First-principles data

[DFT-LDA] rutile SnO2 (P42/mnm), -3% uniaxial strain along [001]: elastic strain energy = 11.61 meV atom⁻¹, uniaxial tensile stress (negative in compression) = -10.74 GPa
[DFT-LDA] WMoS3Te (P3m1), -3% equibiaxial strain in (0001): direction-averaged hole mass mh (harmonic mean) = 1.068 m_e
[DFT (PBEsol)] wurtzite aluminum nitride, +2% uniaxial strain parallel to [0001]: volume = 11 Å³ per atom [experimental value: unstrained AlN (P63mc): volume = 10.43 Å³/atom (diffraction)]
[DFT (PBE)] ordered W0.25Mo0.75O3 (Pm), [100]–[001] shear strain: +0.75%: theoretical band gap Eg = 1.3 eV
[DFT-LDA] ordered Cd0.5Mg0.5Te (P3m1): electron effective mass = 0.11 m_e
[MACE-MPA-0 (machine-learned potential)] CoNi2Cu2 (R3m), +1.5% biaxial strain in the (0001) plane: elastic strain energy = 5.506 meV atom⁻¹, average of the two in-plane principal stresses (tension taken as positive) = 5.012 GPa
[PBE+U] YCrO3 (Pnma): formation energy from the elements = -3.2 eV atom⁻¹
[HSE06@PBE] zincblende aluminum phosphide, -2% equibiaxial strain in (110): theoretical min. direct gap = 4.027 eV [experimental value: unstrained AlP (zincblende, F-43m): smallest direct gap = 3.58 eV (300 K)]
[DFT (PBEsol)] Ga3P2As (Imm2): min. optical phonon freq. at Γ (imag. as negative) = 84.18 cm^-1
[DFT (PBE)] Rb2ScAgCl6 (P4/mmm), +3% uniaxial strain parallel to [110]: theoretical min. direct gap = 2.187 eV
[DFT (PBE)] Ta2V3C5 (P-6m2) (remark: doubtful: it includes the strain energy of another functional's geometry): formation energy from the elements = -0.1 eV atom⁻¹
[MACE-MPA-0 (machine-learned potential)] magnesium metagermanate (R32) (remark: without LO-TO splitting): top zone-centre optical mode = 670 cm^-1 [experimental value: MgGeO3 (R-3): highest zone-centre phonon = 722 cm⁻¹ (powder, Raman and infrared spectroscopy)]